DFT results

Task: estimate the r²SCAN+rVV10 result for MgCd2S3 (Cmc21).
Answer: K0 62 GPa

Q: What does r²SCAN give for orthorhombic NaScCl3 (#70)?
A: The cell volume per atom is 23.4 Å³ per atom.

Q: What does r²SCAN+rVV10 give for TlBiGe3Te5 (R3m)?
A: The heat of formation is -0.14 eV atom⁻¹.

Q: What does r²SCAN+rVV10 give for monoclinic SrCdSb2 (#11)?
A: The total magnetic moment per atom is 0.00 Bohr magnetons per atom.

Task: estimate the r²SCAN+U+rVV10 result for orthorhombic Li2Co(PO4)F (#62).
Answer: total magnetic moment per atom 0.00 Bohr magnetons per atom

Q: What does r²SCAN give for monoclinic ScTaFeSi2 (#12)?
A: The total magnetic moment per atom is 0.00 Bohr magnetons per atom.

Q: What does rev-vdW-DF2 give for monoclinic N2S3O5 (#8)?
A: The mass density is 2.01 g/cm^3 and the energy relative to competing phases is 306 meV atom⁻¹.

Task: estimate the r²SCAN result for rhombohedral lanthanum aluminium oxide.
Answer: mass density 6.51 g/cm^3, energy relative to competing phases -70 meV atom⁻¹ and E_coh per atom 6.83 eV atom⁻¹
In experiments on LaAlO3 (R-3c), the density is 6.51 g/cm³ (pseudocubic perovskite, single crystal, 298 K).

Task: estimate the r²SCANh result for monoclinic BaGe2Se2S3 (#5).
Answer: heat of formation -0.95 eV atom⁻¹

Q: What does r²SCAN give for monoclinic CuCrVO5 (#15)?
A: The total magnetic moment per atom is 0.00 Bohr magnetons per atom.

Task: estimate the r²SCAN result for LiFeGe (Cmcm) (no spin).
Answer: heat of formation 0.14 eV atom⁻¹

Task: estimate the r²SCAN result for 2H-strontium nickelate.
Answer: total magnetic moment per atom 0.00 Bohr magnetons per atom

Task: estimate the r²SCAN result for Sc2Pb (P63/mmc).
Answer: mass density 6.99 g/cm^3, energy relative to competing phases 38 meV atom⁻¹, E_coh per atom 4.12 eV atom⁻¹ and density of states at the Fermi level 0.37 per eV per atom

Task: estimate the r²SCAN result for tetragonal MnCoSn4 (#125).
Answer: total magnetic moment per atom 0.81 Bohr magnetons per atom

Task: estimate the r²SCAN result for tetragonal AcGa2Si2 (#139).
Answer: heat of formation -0.30 eV atom⁻¹

Q: What does r²SCAN give for rhombohedral LiIrTe2 (#166)?
A: The total magnetic moment per atom is 0.00 Bohr magnetons per atom.

Q: What does r²SCAN give for alpha-Sr2VO4 (I4/mmm) (remark: the magnetic order is undecided)?
A: The total magnetic moment per atom is 0.14 Bohr magnetons per atom.

Task: estimate the r²SCAN+rVV10 result for monoclinic NaV2HSe2 (#12).
Answer: heat of formation -0.90 eV atom⁻¹

Task: estimate the r²SCAN+rVV10 result for PbF4 (I4/mmm).
Answer: cell volume per atom 14.1 Å³ per atom
In experiments on PbF4 (I4/mmm), the volume is 14.48 Å³/atom (diffraction).

Task: estimate the GGA-PBEsol result for tetragonal GdRh2GeSi (#107).
Answer: f-electron excitation energy to the unoccupied bands in the Hubbard-I approximation 7.8 eV

Task: estimate the r²SCAN result for orthorhombic LaAu (#62).
Answer: mass density 10.10 g/cm^3, energy relative to competing phases -73 meV atom⁻¹, E_coh per atom 4.57 eV atom⁻¹ and density of states at the Fermi level 0.72 per eV per atom

Q: What does HSE give for ZnAl3TiN5 (R3m)?
A: The computed electronic band gap is 2.37 eV.

Q: What does GGA-PBE give for hexagonal Zr3TaSe6 (#182)?
A: The cell volume per atom is 22.8 Å³ per atom.

Task: estimate the r²SCAN result for hexagonal MgNi3B2 (#191) (non-spin-polarized).
Answer: mass density 6.08 g/cm^3, E_coh per atom 4.98 eV atom⁻¹ and density of states at the Fermi level 0.41 per eV per atom